First-principles data

According to HSE06+D3, orthorhombic O3 Se1 Zn1 (space group No. 61) has a volume of 13.2 A^3/atom. In experiments on O3 Se1 Zn1 (Pbca), the volume is 13.40 Å³/atom (diffraction). At the GGA-PBEsol level, rhombohedral Cl1 F6 Na3 Sn2 (space group No. 167) shows a volume of 16.9 A^3/atom. According to BEEF-vdW, monoclinic Ba2 Ga1 Se4 (space group No. 14) has a volume of 32.3 A^3/atom. According to PBE+D3, orpiment (As2S3) has a volume of 22.0 A^3/atom. Measurements on it find a volume of 23.38 Å³/atom (diffraction). At the AM05 level, rhombohedral Ni3 O6 Te1 (space group No. 146) shows a volume of 10.2 A^3/atom. As measured, it has a volume of 10.37 Å³/atom (292 K, diffraction). According to vdW-DF-cx, PbSiO3 (space group P2/c) has a volume of 14.8 A^3/atom. As measured, PbSiO3 (P2/c) has a volume of 14.79 Å³/atom (diffraction). According to AM05, scheelite CaWO4 has a volume of 13.0 A^3/atom. In the lab, CaWO4 (I41/a) shows a volume of 13.03 Å³/atom (diffraction). At the HSE06+D3 level, tetragonal Ag5 Cs1 Te3 (space group No. 136) shows a volume of 25.7 A^3/atom. Experiment gives it a volume of 27.51 Å³/atom (diffraction). At the BLYP level, hexagonal Ge3 Sc5 (space group No. 193) shows a volume of 21.0 A^3/atom. According to r²SCAN, La4Ni3O10 (space group Cmce) has a volume of 12.2 A^3/atom. Experiment gives it a volume of 12.16 Å³/atom (diffraction). According to GGA-PBE, rhombohedral TiF3 has a volume of 15.4 A^3/atom. Experiment gives it a volume of 14.53 Å³/atom (diffraction). At the r²SCAN level, orthorhombic I3 Pb1 Tl1 (space group No. 63) shows a volume of 42.2 A^3/atom. In the lab, I3 Pb1 Tl1 (Cmcm) shows a volume of 40.81 Å³/atom (diffraction). At the r²SCAN-L level, B19 TiPd shows a volume of 15.7 A^3/atom. In experiments on TiPd (Pm-3m), the volume is 16.08 Å³/atom (diffraction). At the r²SCAN+D3 level, hexagonal Cu1 Ge1 La3 Se7 (space group No. 173) shows a volume of 25.4 A^3/atom. In the lab, it shows a volume of 25.46 Å³/atom (diffraction). At the HSEsol level, corundum-type Mg4Ta2O9 shows a volume of 10.6 A^3/atom. As measured, it has a volume of 10.82 Å³/atom (diffraction). At the r²SCAN+D4 level, orthorhombic Cs1 Li1 O4 S1 (space group No. 62) shows a volume of 15.9 A^3/atom. Measurements on it find a volume of 16.19 Å³/atom (diffraction).